When CaC2 (calcium carbide) (I4/mmm) is calculated with vdW-DF-cx, the volume per atom is 15.5 A^3/atom. When CaC2 (P-1) is measured, the volume is 16.32 Å³/atom (diffraction).

When GaNb4S8 (F-43m) is calculated with vdW-DF2, the volume per atom is 21.1 A^3/atom. As measured, it has a volume of 19.15 Å³/atom (50 K, diffraction).

When Rb2TeI6 (Fm-3m) is calculated with LAK, the volume per atom is 45.9 A^3/atom.

We ran rVV10 on rock-salt ytterbium telluride and found that its volume per atom is 31.4 A^3/atom. Measurements on it find a volume of 32.31 Å³/atom (diffraction).

When D023 hafnium trialuminide is calculated with PBE, the volume per atom is 17.2 A^3/atom.

When dimorphite (tetraarsenic trisulfide) is calculated with r2SCAN0, the volume per atom is 29.5 A^3/atom. In experiments on it, the volume is 26.28 Å³/atom (diffraction).

When Cs2TeI6 (cesium tellurium iodide) (Fm-3m) is calculated with LAK, the volume per atom is 47.2 A^3/atom.

We ran rVV10 on half-Heusler HfPdSn (F-43m) and found that its volume per atom is 21.9 A^3/atom. When HfPdSn (F-43m) is measured, the volume is 20.83 Å³/atom (diffraction).